Simulation summary

With r2SCAN0, we obtain for Lu4 O9 Sr3 (P2/m) a net spin moment of 0.0 μB per atom. With r²SCAN, we obtain for chalcopyrite ZnGeSb2 (gap: own, wavelength: 589, thickness: 500) a theoretical absorption onset relative to the band gap of 0.12 eV, a theoretical Kane energy parameter of the lowest vertical band-to-band transition of 5.26 eV, a refractive index at a wavelength of 589 nm of 4.21 and a Δn(589 nm) of 0.709. Calculations on Mo1 O6 Se1 Zn1 (P21212) with r2SCAN+rVV10 yield a net spin moment of 0.0 μB per atom. Calculations on Be2 Se3 Zn1 (P3m1) with r2SCAN+rVV10 yield an incompressibility of 76 GPa. With anisotropic Eliashberg theory in PBEsol, we obtain for Mo1 Nb2 Se1 (P4/nmm) a superconducting critical temperature T_c (anisotropic Migdal–Eliashberg) of 8.0 K. Calculations on Al6 Be6 C3 S4 Se5 (P-4m2) with r²SCAN yield a net spin moment of 0.0 μB per atom. With r²SCAN, we obtain for Ca2Y (P-3m1) a shear modulus of elasticity of 11 GPa and a modulus of elasticity of 29 GPa. With HSE06, we obtain for Ag2 Mg1 Se4 Si1 (I-4) a theoretical VBM–CBM gap of 2.2 eV. With r²SCAN, we obtain for Hf1 O4 Sn1 (Cmmm) (temperature: 300) a r2SCAN BTE lattice thermal conductivity along c at 300 K of 46.20 W/m-K. Calculations on Li3SnGe2 (I41/a) with rev-vdW-DF2 yield a ρ of 4.11 g/cm^3, an energy relative to competing phases of 29 meV atom⁻¹ and a D(E_F) of 0.16 per eV per atom. With vdW-DF-cx, we obtain for Zr2Al4C5 (R-3m) a net spin moment of 0.0 μB per atom. With r²SCAN, we obtain for PdPt2S3 (P42/mmc) a net spin moment of 0.0 μB per atom. Calculations on PbBi2MgTi2O9 (P3c1) (gap: HSE06, wavelength: 450, thickness: 500) with r²SCAN yield a theoretical Kane energy parameter of the lowest vertical band-to-band transition of 0.01 eV. Calculations on In1 P1 Se2 Zn2 (R3m) with r2SCAN+rVV10 yield a shear modulus of elasticity of 30 GPa and a modulus of elasticity of 78 GPa. With r2SCAN+rVV10, we obtain for the (210) face of Pb1 Te1 Ti6 (Pm-3) a specific surface energy of 1.8 J m⁻². Calculations on Al2 Au1 Cu1 Te4 (I-42m) with r²SCAN yield a volume of 29 Å³ per atom. With r²SCAN, we obtain for Bi1 S6 Ta3 (P-62m) (temperature: 300) (remark: without scattering by electrons; metallic, and in good metals electrons carry most of the heat; the lattice part leaves out scattering by electrons, so may be too high) a lattice thermal conductivity along the most conductive direction at 300 K (BTE, r2SCAN) of 7.88 W/m-K, an average LTC at 300 K excluding isotope scattering, from r2SCAN Boltzmann transport calculations of 5.99 W/m-K, a phononic thermal conductivity κ_ph parallel to the crystallographic a axis at 300 K from the BTE at the r2SCAN level of 7.88 W/m-K, a lattice thermal conductivity along the b axis at 300 K (BTE, r2SCAN) of 7.88 W/m-K and a r2SCAN BTE lattice thermal conductivity along c at 300 K of 2.01 W/m-K. Calculations on antiperovskite Sr3SbN (temperature: 600, bands: hse06, carriers: holes, doping: 19) with strained cells' stresses (r2SCAN+rVV10) yield a longitudinal elastic constant supplied to AMSET of 109 GPa. Calculations on Ca2 O6 V1 (P21/c) with r2SCAN+U yield a net spin moment of 0.0 μB per atom. Calculations on O4 Ra2 Si1 (Pnma) with r²SCAN yield a volume of 17 Å³ per atom. Calculations on the (100) face of Li1 S1 Sn1 (C2/m) with r²SCAN yield an E_vac − E_VBM of 3.9 eV. Calculations on Ba1 Bi1 I1 O2 (Cmcm) with HSE06+D3 yield a net spin moment of 0.0 μB per atom. Calculations on Au3 K3 Pt1 (Cmcm) with r²SCAN yield a hyperbolic bandwidth of 0.00 eV, a CIELAB chroma C*_ab of 10, a lightness in CIE L*a*b* colour space of 73, a colour coordinate a* of -3, a yellowness (b*) of 9 and a minimum plasma frequency over polarization directions of 1.72 eV. With r²SCAN, we obtain for WSi2 (tungsten silicide) (P6222) (spin polarisation off) a volume of 13 Å³ per atom. As measured, WSi2 (I4/mmm) has a volume of 13.48 Å³/atom (diffraction). Calculations on ThNb2WO10 (Cmm2) with r2SCAN+rVV10 yield a ρ of 6.47 g/cm^3, an energy relative to competing phases of 57 meV atom⁻¹ and a cohesive energy E_c of 7.05 eV atom⁻¹. With r2SCAN+rVV10, we obtain for Ga2 In1 N3 (Imm2) (temperature: 300) a r2SCAN BTE lattice thermal conductivity along c at 300 K of 77.09 W/m-K and an increase in lattice thermal conductivity on isotopic purification at 300 K (dispersion-corrected r2SCAN) of 9.5 %. With HSE06, we obtain for CaZnBr4 (Pnma) a theoretical minimum vertical gap between the valence and conduction bands of 4.85 eV and a theoretical SOC-corrected band gap of 4.75 eV. With r2SCAN+rVV10, we obtain for Ga2 Ge1 Mn1 N4 (I-42m) a net spin moment of 0.0 μB per atom. Calculations on Pb1 Tl1 (P63/mmc) with LDA yield a net spin moment of 0.0 μB per atom. With r²SCAN, we obtain for Mg1 Nb4 Se8 (F-43m) a net spin moment of 0.0 μB per atom. Calculations on Ca4 F3 O24 Pb3 Ta5 Ti3 (P1) with r²SCAN yield a formation energy per atom of -3.1 eV atom⁻¹. Calculations on Na3Mg6GaP6O24 (R-3c) (element: Mg) with a learned potential, harmonic, on a structure that the potential relaxed and DFT didn't yield a wavenumber of the lowest-lying q = 0 optical phonon computed with an ML potential (negative for an unstable mode) of 87 cm-1, a highest Γ-point phonon frequency without LO-TO splitting (machine-learning potential) of 1168 cm-1, a phonon ω_min over cell-doubling q (ML potential, < 0 if imaginary) of 84 cm-1, a wavenumber of the largest imaginary mode from a machine-learned force field (written as negative, 0 if absent) of 0 cm-1, a MLIP maximum phonon frequency of 1186 cm-1 and a first moment of the normalised phonon DOS from a machine-learned potential of 488 cm-1.